Simulation summary

- CdTi2SiO6 (space group P-3m1): DFT-PBEsol mass per unit volume 4.871 g/cm³, average nearest-neighbor distance 1.956 Å, lattice parameter a 3.262 Å, lattice parameter c 12.29 Å, average of the 5 shortest interatomic distances from the Ti site 1.939 Å
- NbV₃S₄Se₄ (space group P3m1, No. 156): PBE+D3(BJ) mass per unit volume 5.180 g/cm³, average nearest-neighbor distance 2.432 Å, lattice parameter a 3.260 Å, lattice parameter c 24.02 Å, average of the 6 shortest interatomic distances from the V site 2.441 Å
- hafnium nitride (HfN) (space group P6₃/mmc, No. 194): DFT-PBE mass per unit volume 13.68 g/cm³, lattice parameter a 3.150 Å, average of the 6 shortest interatomic distances from the Hf site 2.271 Å [experimental value: HfN (Fm-3m): density 13.8 g/cm³]
- Cr3CuZn4 (space group Im-3m): DFT-PBE mass per unit volume 7.066 g/cm³, average nearest-neighbor distance 2.638 Å, lattice parameter a 6.092 Å, average of the 8 shortest interatomic distances from the Cr site 2.638 Å
- ordered GaP₀.₅As₀.₅ (space group Pmn2₁, No. 31): DFT (LDA) mass per unit volume 4.895 g/cm³, average nearest-neighbor distance 2.356 Å, lattice parameter a 3.894 Å, unit cell dimension b 7.789 Å, lattice parameter c 5.488 Å, average of the 4 shortest interatomic distances from the Ga site 2.383 Å
- ReSSe (space group R3m, No. 160): rev-vdW-DF2 mass per unit volume 8.794 g/cm³, average nearest-neighbor distance 2.448 Å, lattice parameter a 3.156 Å, average of the 6 shortest interatomic distances from the Re site 2.484 Å
- MgCl2 (space group P42/mnm): DFT-PBE mass per unit volume 2.345 g/cm³, average nearest-neighbor distance 2.499 Å, lattice parameter a 6.012 Å, lattice parameter c 3.730 Å, average of the 3 shortest interatomic distances from the Cl site 2.529 Å [experimental value: MgCl2 (hexagonal, R-3m): density 2.333 g/cm³ (calculated from X-ray cell)]
- ordered Hf₀.₅Ti₀.₅WSi₂ (space group Pm, No. 6): DFT-PBEsol mass per unit volume 9.870 g/cm³, average nearest-neighbor distance 2.534 Å, lattice parameter a 4.867 Å, unit cell dimension b 4.010 Å, lattice parameter c 6.090 Å, lattice angle β of the conventional cell 90.86 deg
- BaSnZrNbO₆ (space group F-43m, No. 216): DFT-PBEsol mass per unit volume 6.468 g/cm³, average nearest-neighbor distance 2.193 Å, lattice parameter a 8.196 Å, average of the 12 shortest interatomic distances from the Sn site 2.898 Å
- YGa₂N₃ (space group P2₁/m, No. 11): DFT (r2SCAN) mass per unit volume 5.756 g/cm³, average nearest-neighbor distance 1.979 Å, lattice parameter a 5.710 Å, unit cell dimension b 3.170 Å, lattice parameter c 8.616 Å, lattice angle β of the conventional cell 90.03 deg
- dicalcium germanide (Ca₂Ge) (space group Fm-3m, No. 225), biaxially strained by +3% in the (001) plane: DFT-PBE mass per unit volume 2.575 g/cm³, average nearest-neighbor distance 3.176 Å, min. Ca–1NN distance 3.176 Å, distance from calcium to the furthest atom in its first coordination sphere 3.176 Å, lattice strain perpendicular to the (001) planes -0.845 %
- GaN (space group P63/mmc): DFT-PBEsol mass per unit volume 7.220 g/cm³, average nearest-neighbor distance 2.128 Å, lattice parameter a 2.970 Å, lattice parameter c 5.043 Å, shortest Ga–X distance (X any atom) 2.128 Å [experimental value: GaN (hexagonal, P63mc): density 6.109 g/cm³ (single crystal)]
- W₃TiS₄Se₄ (space group P-6m2, No. 187): PBE+D3(BJ) mass per unit volume 7.700 g/cm³, average nearest-neighbor distance 2.475 Å, lattice parameter a 3.251 Å, lattice parameter c 24.59 Å, average of the 6 shortest interatomic distances from the Ti site 2.412 Å
- MgCd₂O₃ (space group Cmc2₁, No. 36): DFT-PBEsol mass per unit volume 5.628 g/cm³, average nearest-neighbor distance 2.044 Å, lattice parameter a 10.54 Å, unit cell dimension b 6.077 Å, lattice parameter c 5.476 Å, average of the 4 shortest interatomic distances from the Cd site 2.204 Å
- ReMoO6 (space group P21/m): rVV10 mass per unit volume 6.236 g/cm³, average nearest-neighbor distance 1.811 Å, lattice parameter a 3.794 Å, unit cell dimension b 3.770 Å, lattice parameter c 14.08 Å, lattice angle β of the conventional cell 90.24 deg
- W₂MoHfSi₅ (space group Cm, No. 8): DFT (r2SCAN) mass per unit volume 9.899 g/cm³, average nearest-neighbor distance 2.589 Å, lattice parameter a 12.49 Å, unit cell dimension b 4.600 Å, lattice parameter c 4.681 Å, lattice angle β of the conventional cell 102.5 deg
- TaMo3C4 (space group Pm-3m): DFT-PBE mass per unit volume 10.09 g/cm³, average nearest-neighbor distance 2.199 Å, lattice parameter a 4.398 Å, average of the 6 shortest interatomic distances from the Mo site 2.199 Å
- BaSnZr2O6 (space group Pmm2): DFT-PBEsol mass per unit volume 6.089 g/cm³, average nearest-neighbor distance 2.156 Å, lattice parameter a 4.159 Å, unit cell dimension b 8.321 Å, lattice parameter c 4.212 Å, average of the 4 shortest interatomic distances from the Sn site 2.371 Å
- Cu2AgSn (space group Fm-3m): DFT (r2SCAN) (remark: doubtful) mass per unit volume 9.375 g/cm³, average nearest-neighbor distance 2.730 Å, lattice parameter a 6.304 Å, average of the 8 shortest interatomic distances from the Ag site 2.730 Å
- Heusler TiFe2Sn (space group Fm-3m), -0.8% biaxial strain in the (001) plane: DFT (r2SCAN) mass per unit volume 8.672 g/cm³, average nearest-neighbor distance 2.587 Å, min. Ti–1NN distance 2.587 Å, distance from titanium to the furthest atom in its first coordination sphere 2.587 Å, lattice strain perpendicular to the (001) planes 0.538 %
- ordered Zr₀.₂₅Hf₀.₇₅Si₂ (space group Cm, No. 8): DFT-PBEsol mass per unit volume 7.373 g/cm³, average nearest-neighbor distance 2.554 Å, lattice parameter a 7.312 Å, unit cell dimension b 7.284 Å, lattice parameter c 7.429 Å, lattice angle β of the conventional cell 104.3 deg
- WCu (space group Pmma, No. 51): DFT-PBEsol mass per unit volume 15.08 g/cm³, average nearest-neighbor distance 2.617 Å, lattice parameter a 4.339 Å, unit cell dimension b 2.683 Å, lattice parameter c 4.682 Å, average of the 12 shortest interatomic distances from the Cu site 2.677 Å
- ordered GeS₀.₅Te₀.₅ (space group P4/mmm, No. 123): DFT (r2SCAN) mass per unit volume 5.410 g/cm³, average nearest-neighbor distance 2.860 Å, lattice parameter a 4.045 Å, lattice parameter c 5.721 Å, average of the 6 shortest interatomic distances from the Ge site 2.860 Å
- rock-salt yttrium antimonide: DFT-PBEsol mass per unit volume 6.110 g/cm³, average nearest-neighbor distance 3.059 Å, lattice parameter a 6.118 Å, average of the 6 shortest interatomic distances from the Sb site 3.059 Å [experimental value: density 5.97 g/cm³ (298 K), a = 6.165 Å (diffraction)]
- Ge9Si7 (space group Cm): DFT (r2SCAN) mass per unit volume 4.107 g/cm³, average nearest-neighbor distance 2.395 Å, lattice parameter a 7.864 Å, unit cell dimension b 7.863 Å, lattice parameter c 11.12 Å, lattice angle β of the conventional cell 90.01 deg
- Ba₂SnTiO₆ (space group Fm-3m, No. 225), biaxially strained by +1% in the (001) plane: DFT-PBE mass per unit volume 6.393 g/cm³, average nearest-neighbor distance 2.191 Å, min. O–1NN distance 1.980 Å, distance from oxygen to the furthest atom in its first coordination sphere 2.123 Å, lattice strain perpendicular to the (001) planes -0.674 %
- LiAlSe2 (space group R-3m): DFT (LDA) mass per unit volume 4.455 g/cm³, average nearest-neighbor distance 2.579 Å, lattice parameter a 3.637 Å, lattice parameter c 18.73 Å, average of the 6 shortest interatomic distances from the Se site 2.618 Å
- α-tantalum: DFT-PBEsol mass per unit volume 17.03 g/cm³, average nearest-neighbor distance 2.841 Å, lattice parameter a 3.280 Å, average of the 8 shortest interatomic distances from the Ta site 2.841 Å [experimental value: density 16.6 g/cm³ (cubic), a = 3.303 Å (cubic)]
- GaAlP2 (space group P3m1): DFT-PBEsol mass per unit volume 3.245 g/cm³, average nearest-neighbor distance 2.359 Å, lattice parameter a 3.847 Å, lattice parameter c 6.334 Å, average of the 4 shortest interatomic distances from the P site 2.362 Å
- MnFePd₆ (space group P4/mmm, No. 123): DFT-PBEsol mass per unit volume 10.97 g/cm³, average nearest-neighbor distance 2.702 Å, lattice parameter a 3.840 Å, lattice parameter c 7.688 Å, average of the 12 shortest interatomic distances from the Pd site 2.716 Å
- ZrNbO₄ (space group C2/m, No. 12): DFT-PBEsol mass per unit volume 5.204 g/cm³, average nearest-neighbor distance 2.008 Å, lattice parameter a 10.61 Å, unit cell dimension b 4.082 Å, lattice parameter c 7.854 Å, lattice angle β of the conventional cell 111.4 deg
- WMn₃O₈ (space group C2/m, No. 12): DFT-PBE mass per unit volume 6.318 g/cm³, average nearest-neighbor distance 1.923 Å, unit cell dimension b 5.764 Å, average of the 6 shortest interatomic distances from the W site 1.937 Å